First-principles data

## Ba-I
RPBE results
lattice constant a: 5.153 Å
lab value: a = 5.01 Å (bcc, 298 K)

## Bi2O2Se (space group I4/mmm)
HSEsol results
static permittivity: 203.0
lab value: static permittivity 500 (single crystal, in the basal plane, infrared reflectivity fit)

## NaInTe2 (space group I4/mcm)
B3LYP results
energy of formation: -0.73 eV/atom

## Cs2KMnF6 (space group Fm-3m)
r2SCANh results
remark: in the listed cell's axes, as a mean over any domains of the calculated I4/mmm structure
elastic constant C11: 73.2 GPa
elastic constant C12: 22.2 GPa
elastic constant C13: 22.2 GPa
elastic constant C33: 73.2 GPa
elastic constant C44: 15.4 GPa
elastic constant C66: 15.4 GPa